formula & space group & case & theory & remark & result & experiment \\
\hline
La₂Ni₂In & Pbam, orthorhombic & - & GGA-PBE & - & a 7.623 Å; lattice parameter b 15.52 Å; cell length c 3.891 Å & - \\
InGaSeTe & P4mm, tetragonal & - & r²SCAN & doubtful: the k-mesh, or the interpolation on it, may be too coarse & N(E) within ~0.2 eV of EF 0.391 states/eV per atom & - \\
ZrTiSi₄ & Pmmn, orthorhombic & biaxial ε∥ = +2%, (010) plane & r²SCAN & - & a 3.678 Å; lattice parameter b 3.580 Å; cell length c 14.54 Å; density ρ 4.362 g cm⁻³; mean nearest-neighbour distance 2.542 Å; shortest bond length from Si to its first coordination sphere 2.381 Å & - \\
Ge₂N₂O & Cc, monoclinic & - & WC & - & directionally averaged hole effective mass (harmonic mean) 1.971 mₑ & - \\
CdMnSeTe & R3m, rhombohedral & alternating spin-up and spin-down (0001) planes & GGA-PBEsol & - & magnetization M 0.00 μ_B/atom & - \\
SnSi₅C₆ & P3m1, trigonal & - & GGA-PBE & - & directionally averaged hole effective mass (harmonic mean) 0.607 mₑ & - \\
parkerite-type Pd₃Bi₂Se₂ & - & biaxial ε∥ = +3%, (010) plane & GGA-PBEsol & - & a 12.05 Å; lattice parameter b 8.175 Å; cell length c 8.638 Å; density ρ 9.636 g cm⁻³; mean nearest-neighbour distance 2.567 Å; shortest bond length from Bi to its first coordination sphere 2.805 Å & Pd3Bi2Se2 (monoclinic parkerite-type, C2/m): a = 11.74, b = 8.434, c = 8.416 Å (single crystal, 296 K, single-crystal XRD, on the paper's own axes) \\
Cs₂Pb₂Br₃I₃ & Pmmm, orthorhombic & at 1 GPa & r²SCAN & - & volume per atom 44.3 A^3/atom & - \\
C & R-3 & - & non-SCC DFTB (tight binding) & - & modulus of rigidity (Hill average) 417.8 GPa; aggregate Young's modulus Y (VRH) 895.3 GPa; elastic stiffness coefficient c11 975.4 GPa; elastic stiffness coefficient c12 39.24 GPa; elastic stiffness coefficient c13 76.88 GPa & C (diamond, Fd-3m): shear modulus = 535 GPa (isotropic average); C (phase not stated): Young's modulus = 965 GPa (carbon whisker, along fibre axis) \\
IrNi3Si2 & P-3m1 & - & PET-OMat-S (machine-learned potential) & without LO-TO splitting & maximum zone-center phonon frequency (no LO-TO splitting) 383 cm⁻¹ & - \\
antimony & Pm3̄m, cubic & at 2 GPa & PBE+D3(BJ) & - & volume per atom 27.8 A^3/atom & Sb (Pm-3m) at ambient pressure: volume = 31.55 Å³/atom (diffraction) \\
Pd₃Au₅ & I4/mmm, tetragonal & - & PET-OMat-S (machine-learned potential) & - & elastic stiffness coefficient c44 49.50 GPa & - \\
lead(II) oxide & - & free-standing 2D crystal, using the SnO cell parameters & GGA-PBE & - & mean nearest-neighbour distance 2.302 Å; thickness excluding van der Waals radii 2.536 Å; avg. NN distance at the Pb site (4 neighbors) 2.302 Å & - \\
Mo₄SSeTe₆ & P3m1, trigonal & - & LDA & doubtful: it includes the strain energy of another functional's geometry & formation energy from the elements -0.39 eV atom⁻¹ & - \\
WZ indium arsenide & - & - & HSE & - & calculated band gap 0.19 eV & InAs (wurtzite, P63mc): band gap = 0.48 eV (nanostructure, 10 K, polarized photocurrent spectroscopy) \\
layered perovskite distrontium ruthenate & - & biaxial ε∥ = +0.8%, (001) plane & GGA-PBE & - & magnetization M 0.09 μ_B/atom & - \\